Compound  Space group  System  Functional  Remark  Result  observed
Al2B6P2Sb5As  Cm  -  DFT (PBEsol)  -  density of states within about 0.4 eV of the Fermi energy 0.153 states/eV per atom  -
TiAl2  I41/amd  -2.4% biaxial strain in the (100) plane, other dimensions held  DFT (PBEsol)  -  density of states within about 0.4 eV of the Fermi energy 0.433 states/eV per atom; strain energy per atom 16.95 meV atom⁻¹; average in-plane stress (tensile positive) -7.461 GPa  -
LaCoIn6 intermetallic  P4/mmm  -  PET-OMat-S (machine-learned potential)  -  bulk modulus B 61 GPa  -
Y5As4Te  Immm  -  BEEF-vdW  -  V/N 25.8 A^3/atom  -
Hf4TaSe8Te2  P3m1  -  DFT-LDA  -  density of states within about 0.4 eV of the Fermi energy 0.299 states/eV per atom  -
Ir3Ni3Cd2 intermetallic  Pmmm  -  MACE-MPA-0 (machine-learned potential)  -  lowest zone-center optical phonon frequency (negative if imaginary) 45.19 1/cm  -
TiSe (titanium selenide)  Pnma  (001)-plane biaxial strain: -3.6%  DFT (PBEsol)  -  V/N 16.2 A^3/atom  unstrained TiSe (Pnma): volume = 17.56 Å³/atom (diffraction)
CaLi2Ga intermetallic  Fm-3m  -  HSE06 hybrid DFT  -  theoretical energy gap 0.00 eV  -
Heusler FeCo2Ge  Fm-3m  -  SevenNet-l3i5 (machine-learned potential)  -  V/N 11.8 A^3/atom  -
Ba4Sn3O10 (barium tin oxide)  I4/mmm  -  rigid-ion Morse (force field)  -  lowest zone-center optical phonon frequency (negative if imaginary) 51.31 1/cm  -
CO2  P42/mnm  at 8 GPa  HSE06+D3  doubtful: two programs disagree under rev-vdW-DF2  theoretical minimum direct energy gap 9.134 eV  -
RaBi2O6 (radium bismuth oxide)  P-31m  -  LAK  -  V/N 18.5 A^3/atom  -
La2CoAg intermetallic  P21/m  +0.75% uniaxial strain parallel to [010]  PET-OMat-S (machine-learned potential)  doubtful: it relaxed to a cell whose proportions differ from the given one's by over 8%  strain energy per atom 0.033 meV atom⁻¹; uniaxial stress (tension positive) 0.077 GPa  -
ordered GeS0.25Se0.75  P4/mmm  -  DFT (PBEsol)  -  lowest zone-center optical phonon frequency (negative if imaginary) -99.47 1/cm  -
Cd2Pb2SSe3  P3m1  -  DFT (PBEsol)  -  mean clamped-ion dielectric constant 8.121; long-wavelength index of refraction (isotropic average) 2.850  -
BeCdHgSe3  Cm  -  DFT (PBEsol)  -  V/N 24.0 A^3/atom  -